| formula | space group | case | method | remark | result | experimental value |
|---|---|---|---|---|---|---|
| Ag2 Au3 Pt4 Sn3 | P-3m1 | at 9 GPa | optB88-vdW | - | density of states within about 0.4 eV of the Fermi energy 0.379 states/eV per atom | - |
| Ni1 Si1 V1 | F-43m | - | DFT-PBEsol | - | atomic volume 13 Å^3/atom | - |
| Ge1 Hf1 Mg2 O6 | R3 | - | DFT-PBE | - | m_e* 0.43 m₀ | - |
| Co3 Mn3 Pt2 | P4mm | +1.2% uniaxial strain along [110] | DFT (LDA) | not the ground state | net magnetic moment μ 2.0 Bohr magnetons per atom | - |
| FeSi-type RuSi | P213 | +1.5% biaxial strain in the (001) plane | CHGNet 0.3.0 (machine-learned potential) | - | wavenumber of the lowest-lying optical phonon at the Brillouin zone centre (negative if imaginary) 68.73 cm^-1 | - |
| Bi1 Sb3 Te6 | - | 2D sheet, +1% biaxial strain in its plane | DFT-PBEsol | - | E_strain 1.332 meV atom⁻¹; average in-plane stress (tensile positive) 0.704 N/m | - |
| antiperovskite La3AlC | - | +3% biaxial strain in the (001) plane, other dimensions held | DFT-PBE | - | avg. NN distance r_NN 2.859 Å; min. C–1NN distance 2.601 Å; maximum distance from C to its first-shell neighbors 2.679 Å | - |
| Mn3Ni9Ga4 | P4/mmm | +1.6% biaxial strain in the (001) plane | PET-OMat-S (machine-learned potential) | - | E_strain 1.620 meV atom⁻¹; mean in-plane normal stress in the tension-positive convention 1.252 GPa | - |
| B1 N2 Sc1 | R-3m | - | DFT (LDA) | - | atomic volume 8 Å^3/atom | - |
| Mo1 S4 W1 | P-6m2 | -1.5% biaxial strain in the (0001) plane | PBE+D3(BJ) | - | lattice constant a 3.103 Å; unit cell dimension c 12.16 Å; crystal density 6.681 g/cm^3; avg. NN distance r_NN 2.394 Å; min. Mo–1NN distance 2.390 Å; maximum distance from Mo to its first-shell neighbors 2.390 Å | - |
| In6 Mn2 O8 Pt1 | Fm-3m | - | PBE+U | - | lattice constant a 10.32 Å | - |
| Nb1 S3 Se1 W1 | P3m1 | - | LDA+SOC | doubtful: it includes the strain energy of another functional's geometry | formation energy from the elements -1.0 eV atom⁻¹ | - |
| CsCl-type BeCo | - | - | DFT-PBE | - | net magnetic moment μ 0.2 Bohr magnetons per atom | - |
| BeLu2P2S | P-6m2 | - | DFT-PBE | - | hole effective mass (harmonic mean over directions) 0.398 m₀ | - |
| Au1 Ga3 In2 Sb6 | P3m1 | - | DFT-r2SCAN | - | density of states within about 0.4 eV of the Fermi energy 0.256 states/eV per atom | - |
| Cu3 Rh1 | Cmmm | +0.75% biaxial strain in the (001) plane | PET-OMAD-S (machine-learned potential) | - | E_strain 1.136 meV atom⁻¹; mean in-plane normal stress in the tension-positive convention 2.004 GPa | - |
| As3 In6 P1 Sb2 | P3m1 | - | MACE-MPA-0 (machine-learned potential) | - | atomic volume 25 Å^3/atom | - |
| t-hafnia | - | -1.6% biaxial strain in the (001) plane | DFT-PBEsol | without LO-TO splitting | ω_max(Γ) 708 cm^-1 | unstrained HfO2 (P21/c): highest zone-centre phonon = 773 cm⁻¹ (Raman scattering) |
| As1 Ga1 P1 Tl1 | Pmm2 | - | DFT-PBE | - | bulk elastic modulus 53 GPa | - |
| tetragonal PTO | - | -3.6% biaxial strain in the (110) plane | vdW-DF-cx | doubtful: it includes the strain energy of another functional's geometry | E_strain -1.200 meV atom⁻¹ | - |
| C2 Si1 Zr1 | P3m1 | - | DFT-PBE | doubtful: it includes the strain energy of another functional's geometry | formation energy from the elements -0.1 eV atom⁻¹ | - |
| Cd1 S2 Zn1 | Ima2 | - | MACE-MPA-0 (machine-learned potential) | - | formation energy from the elements -0.7 eV atom⁻¹ | - |
| Hg1 Se1 Sn1 Te1 | Pm | +1.6% biaxial strain in the (100) plane | rVV10 | doubtful: the k-mesh, or the interpolation on it, may be too coarse | density of states within about 0.2 eV of the Fermi energy 0.435 states/eV per atom | - |
| Ge2Si | C2/m | +1% biaxial strain in the (001) plane | DFT-PBE | without LO-TO splitting | ω_max(Γ) 443 cm^-1 | - |